Ba<sub>2</sub>Pd<sub>2</sub>SiGe<sub>5</sub> (space group Amm2, orthorhombic), +1.2% shear strain between [010] and [100] by DFT (PBEsol) (remark: without LO-TO splitting) => highest zone-center phonon 286 cm⁻¹
Li<sub>2</sub>Ca<sub>2</sub>SbBi (space group P-6m2, hexagonal) by r2SCAN+D4 => volume 25.2 Å³ per atom
Hf3ZrCN3 (space group Pm-3m), +0.8% biaxial strain in the (110) plane by PET-OMat-S (machine-learned potential) (remark: without LO-TO splitting) => highest zone-center phonon 559 cm⁻¹
Mo2TiSi3 (space group Amm2), +0.75% uniaxial strain along [010] by hybrid DFT (HSE06) => volume 14.1 Å³ per atom
PtAl<sub>4</sub>Si (space group P4/mmm, tetragonal) by hybrid DFT (HSE06) => bulk modulus 114 GPa
LiGaO<sub>2</sub> (space group I4<sub>1</sub>/amd, tetragonal) by DFT (LDA) => volume 8.6 Å³ per atom; vs experiment: LiGaO2 (Pna21): volume = 10.75 Å³/atom (diffraction)
MoAuZn (space group P4mm, tetragonal) by DFT (PBEsol) (remark: without LO-TO splitting) => highest zone-center phonon 226 cm⁻¹
Rb2HfBrI5 (space group I4mm) by r2SCAN+SOC => volume 42.7 Å³ per atom